Calculated properties

Formula & Space group & Case & experiment & Functional & Volume per atom [Å³ per atom] \\
\hline
SrCa$_5$P$_3$At$_3$ & Cm & - & - & optPBE-vdW & 32.0 \\
Pd2AgB & R3m & - & - & PBEsol & 13.6 \\
VSnS$_2$Se$_2$ & P-3m1 & -2% (0001) biaxial strain & - & HSE06+D3(BJ) & 20.1 \\
WRuIr2 & I-4m2 & - & - & HSE12s & 14.1 \\
Rb$_2$LiSb & F-43m & - & - & PBEsol & 32.9 \\
1T-hafnium disulfide & P-3m1 & +1% (0001) biaxial strain & - & PET-OMat-S+D3(BJ) (machine-learned potential) & 21.8 \\
In$_5$N$_3$P$_2$ & R-3m & - & - & optPBE-vdW & 16.4 \\
pyrochlore lutetium stannate & - & - & - & MACE-MPA-0 (machine-learned potential) & 12.5 \\
Ni$_5$Al$_3$ & Cmmm & -1% (100) biaxial strain & - & HSE06 & 11.3 \\
Zr$_4$Au$_3$In & P4/mmm & - & - & HSE06 & 20.0 \\
CuHg$_2$InSe$_4$ & I-4 & -0.5% (001) biaxial strain & - & HSE06 & 26.9 \\
NaSbTe$_2$ & P4mm & - & - & HSE06 & 32.1 \\
scandium tantalate & Pnc2 & - & - & r²SCAN & 11.6 \\
NiZnAl & Pmmm & - & - & HSE06 & 14.9 \\
6H-ZnS & P63mc & at 3 GPa & ZnS (10-layer polytype, P63mc) at ambient pressure: volume 19.76 Å³/atom (diffraction) & MACE-MPA-0 (machine-learned potential) & 19.5 \\
MgZnCd$_5$Te$_7$ & Cm & 3 GPa & - & HSE06 & 32.0 \\